Within hybrid DFT (HSE06), hexagonal Zr3AsN3 (space group P6_3/mcm) is found to have a calculated band gap of 0.0 eV.
tetragonal BiSrO2Cl (space group I4mm) was studied in hybrid DFT (HSE06), where its calculated band gap equals 3.1 eV. As measured, BiSrO2Cl (Cmcm) has a band gap of 3.5 eV (powder).